DFT results

| crystal | space group | case | functional | mean atomic volume [Å3/atom] | experiment |
|---|---|---|---|---|---|
| Cu2CdSnSe3Te | #8 | under biaxial strain of -0.5% in the (010) plane | DFT (PBEsol) | 25 | - |
| MgTiN2 | #166 | - | optB88-vdW | 10 | - |
| Sn2GeSi | #25 | - | mBEEF | 28 | - |
| AlGa3N2As2 | #156 | external pressure of 4 GPa | DFT (PBEsol) | 16 | - |
| Cs3RbS2 | #115 | - | DFT (r2SCAN) | 44 | - |
| CdHgZn2Te4 | #82 | - | DFT (r2SCAN) | 32 | - |
| La2Zn2Sn | Immm | - | DFT (PBEsol) | 24 | - |
| GaAl2P2Sb | #119 | external pressure of 1 GPa | DFT (PBEsol) | 23 | - |
| RbNaZn2P2 | P4mm | - | DFT (PBEsol) | 22 | - |
| Li5AgCu4 | #65 | uniaxial strain ε = -2.25% along [100] | MACE-MPA-0 (machine-learned potential) | 14 | - |
| cuprite (dicopper oxide) | - | external pressure of 4 GPa | HISS | 13 | Cu2O (Pn-3m) at ambient pressure: volume 12.96 Å³/atom (diffraction) |
| ScHfCuZn | #99 | - | optB88-vdW | 18 | - |
| AuAgSn | #129 | - | HSEsol | 20 | - |
| CaCu2Si2N | I4/mmm | - | DFT-LDA | 14 | - |
| L12 PtPd3 | - | - | DFT (r2SCAN) | 15 | - |
| Al5P4Sb | #82 | under biaxial strain of -1.5% in the (001) plane | PET-OMAD-S (machine-learned potential) | 22 | - |
| HfAlC2 | #123 | uniaxial strain ε = +2.4% along [001] | HISS | 12 | - |
| TiRhZn | #15 | - | DFT (r2SCAN) | 14 | - |
| ZrCu2Ni2Ga | #44 | under biaxial strain of -0.5% in the (001) plane | DFT (r2SCAN) | 13 | - |
| InGeTe2 | #166 | uniaxial strain ε = +1% along [1-100] | DFT-LDA | 27 | - |
| Ga3Al2BAs6 | #156 | under biaxial strain of +0.8% in the (0001) plane | PET-OMAD-S (machine-learned potential) | 22 | - |
| chalcopyrite silver indium diselenide | #122 | - | r²SCAN+D3(BJ) | 28 | volume 27.27 Å³/atom (diffraction) |
| 2H-copper(I) aluminate | #194 | uniaxial strain ε = -4.5% along [1-100] | DFT-LDA | 9 | unstrained CuAlO2 (P63/mmc): volume 9.99 Å³/atom (diffraction) |
| PtAu5 | #12 | - | WC | 17 | - |